GeLaP2 (P21) by r²SCAN+rVV10 -> magnetic moment 0.00 μ_B/atom
Mg4Ni2TcO8 (magnesium nickel technetium oxide) (Pmmn) by r²SCAN+U -> magnetic moment 0.00 μ_B/atom
Mg2AsN3 (Cmc21) by r²SCAN -> magnetic moment 0.00 μ_B/atom
Fe2RuPdP4 (iron ruthenium palladium phosphide) (P21/m) by r²SCAN+rVV10 -> magnetic moment 0.01 μ_B/atom
O2TeZn3 (Cc) by r²SCAN+rVV10 -> magnetic moment 0.00 μ_B/atom
PtAlNbO6 (platinum aluminum niobium oxide) (P21) by r²SCAN -> magnetic moment 0.00 μ_B/atom
CP2Sr2Y2 (P4/mmm) by r²SCAN (remark: the magnetic order is undecided) -> magnetic moment 0.02 μ_B/atom
BaTi3Ga5 intermetallic (P4/mmm) by r²SCAN (remark: the magnetic order is undecided) -> magnetic moment 0.17 μ_B/atom
Bi2UO6 (bismuth uranium oxide) (P21/c) by r²SCAN -> magnetic moment 0.00 μ_B/atom
ZnBe2Se3 (zinc beryllium selenide) (Cc) by r²SCAN+rVV10 -> magnetic moment 0.00 μ_B/atom
tetragonal BCr by r²SCAN (remark: the magnetic order is undecided) -> magnetic moment 0.00 μ_B/atom
CaNiIn2O5 (calcium nickel indium oxide) (C2/m) by r²SCAN+U -> magnetic moment 0.00 μ_B/atom
Hf2SBr2 (P63/mmc) by r²SCAN+D4 -> magnetic moment 0.00 μ_B/atom
Mn3N (manganese nitride) (P6322) by r²SCAN -> magnetic moment 0.00 μ_B/atom
BaBiCuF7 (barium bismuth copper fluoride) (P4/nmm) by r²SCAN -> magnetic moment 0.00 μ_B/atom
Bi2CrS4 (bismuth chromium sulfide) (P63/mmc) by r²SCAN+rVV10 (remark: the magnetic order is undecided) -> magnetic moment 0.00 μ_B/atom
Er2Mn2O7 (erbium manganese oxide) (Fd-3m) by r²SCAN+U (remark: 4f moments left out) -> magnetic moment 0.55 μ_B/atom [expt.: saturation moment per atom 1.718 μB (polycrystal, 2 K, magnetisation to 7 T)]
VPd2Au intermetallic (I4/mmm) by LDA -> magnetic moment 0.00 μ_B/atom
K2Na2VMo3O12 (P4mm) by r²SCAN -> magnetic moment 0.00 μ_B/atom
SnMoN2 (tin molybdenum nitride) (Pca21) by r²SCAN+rVV10 -> magnetic moment 0.00 μ_B/atom
Cu4SnO4 (copper tin oxide) (P42/nmc) by r²SCAN+rVV10 -> magnetic moment 0.00 μ_B/atom
Au2O6SbTa (C2/m) by SCAN -> magnetic moment 0.00 μ_B/atom
Cu3Mg2NaO12Ru2 (Pn-3) by r²SCANh -> magnetic moment 0.00 μ_B/atom
AgSn4As3 (silver tin arsenide) (P-43m) by r²SCAN+rVV10 -> magnetic moment 0.00 μ_B/atom